Compound  Space group  System  Theory  Remark  Result  lab value
hexagonal La2O2S  P-3m1  (11-20) surface, 8.0 Å film  HSE06@PBE  -  calculated band gap 3.8 eV  -
orthorhombic GeS  -  free-standing 2D crystal, 2-layer slab  HSE03  -  ionization potential 5.2 eV  GeS (orthorhombic (GeS-type, Pnma)): ionisation energy = 5.7 eV (photoemission)
(1 0 0) TiIrO4 surface  I-4m2, No. 119  d_slab = 5.8 Å  PBE  -  work function 5.7 eV  -
Ba3TaTi2O9  P4/mmm, No. 123  neutral V_Ba center (site 1 of 2), periodic cell with 30 atoms  PBE  -  mean outward shift of the defect site's first shell of neighbours 0.037 Å; largest shift of a host atom 0.191 Å  -
CsKSe3  Cmc21, No. 36  -  PET-MAD-S 1.6 (machine-learned potential)  -  formation energy -1.0 eV/atom  -
chalcopyrite CuGaS2  I-42d  (110) surface, 7.6 Å film  LDA  -  electron affinity 4.3 eV  -
(1 1 0) FeGa surface  Pm-3m, No. 221  d_slab = 6.1 Å  PBEsol  -  surface energy 1.6 J/m2  -
CdHgSTe  R3m  (11-20) surface, 4.5 Å film  PET-OMAD-S (machine-learned potential)  -  surface energy 0.2 J/m2  -
full-Heusler Co2MnGa  -  neutral Ga_Co center, relative to the pure elements, supercell of 32 atoms  PET-OMat-S (machine-learned potential)  -  formation energy 0.8 eV  -
GaTaO4  Cmc21, No. 36  -  PBE  doubtful  hole mass (harmonic mean over directions) 1.451 m_e  -
ordered In0.125Ga0.875Se  Pm, No. 6  -  PET-MAD-S 1.6+D3(BJ) (machine-learned potential)  -  shear modulus (Hill average) 19.00 GPa; Young's modulus (Hill average) 47.65 GPa; Poisson's ratio (Hill average) 0.254  -
Mo7RuN8  P-3m1  Nb substituting for Mo (site 3 of 4), 14.3% Nb  PBE  -  density of states within about 0.4 eV of the Fermi level 0.471 states/eV per atom  -